Task: estimate the r²SCAN+rVV10 result for Pt4Mo (No. 87).
Answer: formation energy -0.3 eV/atom

Task: estimate the PBEsol result for ZnY5 (No. 123).
Answer: formation energy -0.1 eV/atom

Task: estimate the HSE06 result for AlV2C (No. 166).
Answer: formation energy -0.5 eV/atom
As measured, AlV2C (P63/mmc) has a formation enthalpy of -0.488 eV per atom (give or take 0.037, at 298 K, from a reaction's equilibrium temperature).

Q: What does rev-vdW-DF2 give for AlNiZr (No. 194)?
A: The formation energy is -0.6 eV/atom.